DFT results

tungsten diarsenide in C2/m; PBE; a-axis length: 9.166 angstrom; length of lattice vector b: 3.350 angstrom; lattice parameter c: 7.743 angstrom; volumetric mass density: 10.68 g/cm^3; mean nearest-neighbour distance: 2.568 angstrom; angle between the a and c axes of the conventional cell: 119.2 ° [experimental value: a = 9.079, b = 3.318, c = 7.692 Å (on the paper's own axes)]
Ag2NiGeO4 in Pc; PBE+U; a-axis length: 5.869 angstrom; length of lattice vector b: 5.511 angstrom; lattice parameter c: 8.919 angstrom; angle between the a and c axes of the conventional cell: 128.5 °
InGaSSe in P-6m2; r2SCAN+D3(BJ); a-axis length: 3.809 angstrom; lattice parameter c: 16.25 angstrom; volumetric mass density: 4.808 g/cm^3; mean nearest-neighbour distance: 2.479 angstrom
H12CrN4Cl2I in C2/m; PBEsol; a-axis length: 9.124 angstrom; length of lattice vector b: 7.987 angstrom; lattice parameter c: 7.727 angstrom; volumetric mass density: 2.047 g/cm^3; mean nearest-neighbour distance: 1.290 angstrom; angle between the a and c axes of the conventional cell: 113.6 ° [experimental value: a = 9.877, b = 8.497, c = 6.047 Å (crystal structure refinement, on the paper's own axes)]
iron(II,III) oxide in F-43m; PBEsol; a-axis length: 8.321 angstrom; volumetric mass density: 5.338 g/cm^3; mean nearest-neighbour distance: 1.924 angstrom [experimental value: a = 8.394 Å (diffraction); Fe3O4 (Fd-3m): density = 5.18 g/cm³ (298 K)]
ordered CsAuI1.5Cl1.5 in Fmm2, -2.4% strain applied along the [001] axis; PBE; a-axis length: 11.59 angstrom; length of lattice vector b: 12.30 angstrom; lattice parameter c: 11.06 angstrom; volumetric mass density: 4.833 g/cm^3; mean nearest-neighbour distance: 2.800 angstrom; minimum first-shell distance around Au: 2.335 angstrom
TiTaNbC3 in Pm; r2SCAN; a-axis length: 5.428 angstrom; length of lattice vector b: 3.135 angstrom; lattice parameter c: 7.673 angstrom; volumetric mass density: 9.100 g/cm^3; mean nearest-neighbour distance: 2.193 angstrom; angle between the a and c axes of the conventional cell: 90.12 °
Tb3Co8Sn4 in P6_3mc; PBE; a-axis length: 8.916 angstrom; lattice parameter c: 7.454 angstrom
ZrTaTi2Si4 in Pmm2, at 9 GPa; PBEsol; a-axis length: 3.583 angstrom; length of lattice vector b: 7.483 angstrom; lattice parameter c: 4.329 angstrom; volumetric mass density: 6.871 g/cm^3; mean nearest-neighbour distance: 2.559 angstrom; minimum first-shell distance around Ta: 2.646 angstrom
Mn3Ag2Cu5 in P4/mmm, -0.8% biaxial strain parallel to (001); PBEsol; a-axis length: 2.792 angstrom; lattice parameter c: 16.83 angstrom; volumetric mass density: 8.838 g/cm^3; mean nearest-neighbour distance: 2.576 angstrom; minimum first-shell distance around Mn: 2.530 angstrom; longest Mn bond length in the first coordination shell: 3.191 angstrom
karelianite (vanadium sesquioxide), +1.2% strain applied along the [0001] axis; PBEsol; a-axis length: 4.752 angstrom; lattice parameter c: 14.40 angstrom; volumetric mass density: 5.302 g/cm^3; mean nearest-neighbour distance: 1.951 angstrom; minimum first-shell distance around O: 1.951 angstrom; longest O bond length in the first coordination shell: 2.013 angstrom [experimental value: unstrained V2O3 (R-3c): density = 4.87 g/cm³ (293 K); unstrained V2O3 (corundum, R-3c): a = 4.954 Å (X-ray diffraction)]
Ta2Nb4CN2 in C2, -1% strain applied along the [001] axis; r2SCAN; a-axis length: 5.351 angstrom; length of lattice vector b: 9.274 angstrom; lattice parameter c: 4.898 angstrom; volumetric mass density: 10.57 g/cm^3; mean nearest-neighbour distance: 2.162 angstrom; minimum first-shell distance around Nb: 2.166 angstrom
K6V2O7 in P2_1/c; PBE+U; a-axis length: 6.659 angstrom; length of lattice vector b: 9.209 angstrom; lattice parameter c: 11.44 angstrom; angle between the a and c axes of the conventional cell: 123.4 °
W3Ge2Si4 in I4/mmm, +0.75% biaxial strain in the (001) plane; PBEsol; a-axis length: 3.263 angstrom; lattice parameter c: 23.76 angstrom; volumetric mass density: 10.62 g/cm^3; mean nearest-neighbour distance: 2.604 angstrom; minimum first-shell distance around Ge: 2.665 angstrom; longest Ge bond length in the first coordination shell: 2.690 angstrom
Ga3Nb3N8 in Pm, -2% biaxial strain parallel to (100); PBE; a-axis length: 8.306 angstrom; length of lattice vector b: 3.280 angstrom; lattice parameter c: 8.078 angstrom; volumetric mass density: 5.070 g/cm^3; mean nearest-neighbour distance: 1.934 angstrom; minimum first-shell distance around Ga: 1.906 angstrom
Cd3SnS2Te2 in P4/mmm, at 1 GPa; r2SCAN; a-axis length: 4.115 angstrom; lattice parameter c: 11.83 angstrom; volumetric mass density: 6.426 g/cm^3; mean nearest-neighbour distance: 2.845 angstrom; minimum first-shell distance around Cd: 2.776 angstrom; longest Cd bond length in the first coordination shell: 3.141 angstrom
InVO4 in Cmcm; PBE+U; a-axis length: 5.832 angstrom; length of lattice vector b: 8.730 angstrom; lattice parameter c: 6.748 angstrom [experimental value: a = 5.765, b = 8.542, c = 6.592 Å (diffraction, on the paper's own axes)]
Sn3ZnO4 in Pmm2, +2% biaxial strain parallel to (001); PBE+D3(BJ); a-axis length: 3.888 angstrom; length of lattice vector b: 7.922 angstrom; lattice parameter c: 4.628 angstrom; volumetric mass density: 5.655 g/cm^3; mean nearest-neighbour distance: 2.136 angstrom; minimum first-shell distance around O: 2.017 angstrom
DySm2Co2P2 in Pbcm; PBE; a-axis length: 5.592 angstrom; length of lattice vector b: 7.536 angstrom; lattice parameter c: 12.33 angstrom
Heusler TiCo2Sn in Fm-3m, at 4.5 GPa; PBE; a-axis length: 6.035 angstrom; volumetric mass density: 8.594 g/cm^3; mean nearest-neighbour distance: 2.613 angstrom; minimum first-shell distance around Ti: 2.613 angstrom; longest Ti bond length in the first coordination shell: 2.613 angstrom; relative volume change: -2.533 % [experimental value: TiCo2Sn (AlCu2Mn type, Fm-3m) at ambient pressure: density = 8.49 g/cm³ (X-ray density); TiCo2Sn (L2_1, Fm-3m) at ambient pressure: a = 6.07 Å]
ordered Zr0.5Ti0.5Ge in R-3m, -0.8% strain applied along the [0001] axis; PBE; a-axis length: 3.828 angstrom; lattice parameter c: 17.96 angstrom; volumetric mass density: 6.215 g/cm^3; mean nearest-neighbour distance: 2.640 angstrom; minimum first-shell distance around Ti: 2.610 angstrom; longest Ti bond length in the first coordination shell: 2.610 angstrom
ordered Cd0.25Zn0.75Se0.5Te0.5 in Pm; r2SCAN; a-axis length: 5.965 angstrom; length of lattice vector b: 4.226 angstrom; lattice parameter c: 8.551 angstrom; volumetric mass density: 5.559 g/cm^3; mean nearest-neighbour distance: 2.535 angstrom; angle between the a and c axes of the conventional cell: 90.25 °
LiInBr2I2 in P2/m, -1% biaxial strain parallel to (100); PBE+D3(BJ); a-axis length: 6.672 angstrom; length of lattice vector b: 4.045 angstrom; lattice parameter c: 6.789 angstrom; volumetric mass density: 4.886 g/cm^3; mean nearest-neighbour distance: 2.759 angstrom; minimum first-shell distance around I: 2.913 angstrom
osbornite (titanium nitride); PBEsol; a-axis length: 4.204 angstrom; volumetric mass density: 5.530 g/cm^3; mean nearest-neighbour distance: 2.102 angstrom [experimental value: a = 4.234 Å (rock salt (B1), powder, X-ray diffraction), density = 5.43 g/cm³ (face-centred cubic)]
CdSc2Te4 in I-4; r2SCAN; a-axis length: 6.405 angstrom; lattice parameter c: 12.77 angstrom; volumetric mass density: 4.520 g/cm^3; mean nearest-neighbour distance: 2.807 angstrom; minimum first-shell distance around Cd: 2.856 angstrom; longest Cd bond length in the first coordination shell: 2.856 angstrom
ordered Hf0.75Zr0.25O2 in P-4m2; PBEsol; a-axis length: 3.561 angstrom; lattice parameter c: 10.29 angstrom; volumetric mass density: 9.611 g/cm^3; mean nearest-neighbour distance: 2.062 angstrom; minimum first-shell distance around Zr: 2.070 angstrom; longest Zr bond length in the first coordination shell: 2.070 angstrom
silica in Fd-3m, at 3 GPa; PBE; a-axis length: 7.416 angstrom; volumetric mass density: 1.957 g/cm^3; mean nearest-neighbour distance: 1.606 angstrom; minimum first-shell distance around O: 1.606 angstrom; longest O bond length in the first coordination shell: 1.606 angstrom; relative volume change: -1.962 % [experimental value: SiO2 (cristobalite (C9 type), Fd-3m) at ambient pressure: a = 7.12 Å; SiO2 (β-cristobalite, Fd-3m) at ambient pressure: density = 2.19 g/cm³]
bromine trifluoride in Cmc2_1, +3% strain applied along the [001] axis; r2SCAN+D3(BJ) (remark: doubtful); a-axis length: 5.144 angstrom; length of lattice vector b: 7.287 angstrom; lattice parameter c: 6.444 angstrom; minimum first-shell distance around Br: 1.766 angstrom; strain averaged over the two transverse directions: -1.351 % [experimental value: BrF3 (Cmc21): a = 5.315, b = 7.305, c = 6.624 Å (diffraction, on the paper's own axes)]
Li2Pd in P6/mmm; PBEsol; a-axis length: 4.184 angstrom; lattice parameter c: 2.674 angstrom; volumetric mass density: 4.926 g/cm^3; mean nearest-neighbour distance: 2.502 angstrom [experimental value: a = 4.227, c = 2.732 Å (diffraction)]
YVN2Br2 in R3m, at 1 GPa; PBE+D3(BJ); a-axis length: 3.605 angstrom; lattice parameter c: 28.03 angstrom; volumetric mass density: 5.173 g/cm^3; mean nearest-neighbour distance: 2.244 angstrom; minimum first-shell distance around Y: 2.207 angstrom; longest Y bond length in the first coordination shell: 2.337 angstrom
K2Si4O9 in P-1, -1.6% uniaxial strain along [100]; PBEsol; a-axis length: 4.888 angstrom; length of lattice vector b: 8.437 angstrom; lattice parameter c: 12.25 angstrom; volumetric mass density: 2.338 g/cm^3; mean nearest-neighbour distance: 1.748 angstrom; minimum first-shell distance around K: 2.643 angstrom [experimental value: unstrained K2Si4O9 (phase not stated): density = 2.335 g/cm³]
PtAu in P-6m2; r2SCAN; a-axis length: 2.803 angstrom; lattice parameter c: 4.829 angstrom; volumetric mass density: 19.81 g/cm^3; mean nearest-neighbour distance: 2.803 angstrom; minimum first-shell distance around Au: 2.803 angstrom; longest Au bond length in the first coordination shell: 2.907 angstrom